First-principles data

Compound & Symmetry & System & Theory & Result & expt. \\
\hline
BaCu2Se2 & Pnma & +1.2% biaxial strain in the (001) plane & evGW0@r2SCAN & calculated smallest direct gap 1.286 eV & unstrained BaCu2Se2 (Pnma): band gap = 1.8 eV (powder, 295 K, diffuse reflectance) \\
Ga$_5$AlAs$_2$Sb$_4$ & #5 & - & PBEsol0 & calculated smallest direct gap 1.427 eV & - \\
GaIn$_3$AlN$_5$ & #160 & -2.25% strain along the [11$\bar{2}$0] axis, no transverse cell relaxation & HISS & calculated smallest direct gap 1.833 eV & - \\
CsY$_2$TlTe$_4$ & #187 & -1.2% (0001) biaxial strain & HSE06 & calculated smallest direct gap 2.490 eV; hole effective mass m$_h$* harmonically averaged over directions 0.574 m_0; ΔE vs. the undeformed cell 1.990 meV per atom; average in-plane stress (tensile positive) -0.703 GPa & - \\